Simulation summary

| Formula | Space group | Theory | Bulk modulus [GPa] | observed |
|---|---|---|---|---|
| Lu3Sb2Te3 | I4/mmm | r²SCAN+rVV10 | 62 | - |
| Pd2Te3 | R-3m | r²SCAN+rVV10 | 66 | - |
| Cu14CoGa5S20 | I-4 | DFT (r2SCAN) | 87 | - |
| LiSbSe2 | Fd-3m | DFT (r2SCAN) | 42 | - |
| Ba4HfAs4 | P-43n | r²SCAN+rVV10 | 41 | - |
| Hf3Ta2Si3B | P63/mcm | DFT (r2SCAN) | 190 | - |
| LaAlN2 | P212121 | DFT-PBEsol | 143 | - |
| SrPd2Sn | R-3m | DFT-PBEsol | 61 | - |
| Cs2AgNbSe4 | Fddd | r²SCAN+rVV10 | 18 | - |
| LaHfSi4C2N5 | Cmc21 | DFT (r2SCAN) | 211 | - |
| VO(PO4) | P4/nmm | DFT (r2SCAN) | 63 | - |
| Rb2BrCl5 | P21/m | r²SCAN+rVV10 | 15 | - |
| MgBe7Te8 | C2 | r²SCAN+rVV10 | 57 | - |
| YCu3Be2 | P6/mmm | DFT (r2SCAN) | 118 | - |
| WSi2 | P2/m | DFT (r2SCAN) | 235 | WSi2 (I4/mmm): bulk modulus 222 GPa |
| KWO3 | Pm-3m | r²SCAN+rVV10 | 231 | - |
| ZnBe3Te4 | I-43m | DFT (r2SCAN) | 57 | - |
| BIBO (BiB3O6) | - | DFT (r2SCAN) | 52 | bulk modulus 38 GPa (high-pressure powder XRD) |
| Pt4Ge3Sb2Te3 | P1 | r²SCAN+rVV10 | 124 | - |
| GaAl3Se6 | P1 | DFT (r2SCAN) | 34 | - |
| NaMgPd3Hg4 | P6/mmm | DFT (r2SCAN) | 66 | - |
| Cu5Co3GaAlO10 | R3m | r²SCAN+U | 191 | - |
| Y3Pd8Sb4 | Fm-3m | DFT (r2SCAN) | 124 | - |
| NdLuSc2O6 | Ibca | DFT (r2SCAN) | 159 | - |
| Cr2AlGe3 | C2 | DFT (r2SCAN) | 74 | - |
| ZnCoS2 | P-4m2 | r²SCAN+rVV10 | 79 | - |
| Co2MnGa2O8 | C2/m | r²SCAN+U | 151 | - |
| Zr3GeN2 | P63/mmc | DFT (r2SCAN) | 193 | - |
| CuSbTe2 | P63mc | DFT (r2SCAN) | 54 | - |
| MgZnNbO2F3 | Pmn21 | DFT (r2SCAN) | 126 | - |
| Ge3SiO8 | Pmmm | DFT (r2SCAN) | 267 | - |
| α-AgGaO2 | R-3m | DFT (r2SCAN) | 160 | bulk modulus 172 GPa (delafossite, powder, high-pressure X-ray diffraction) |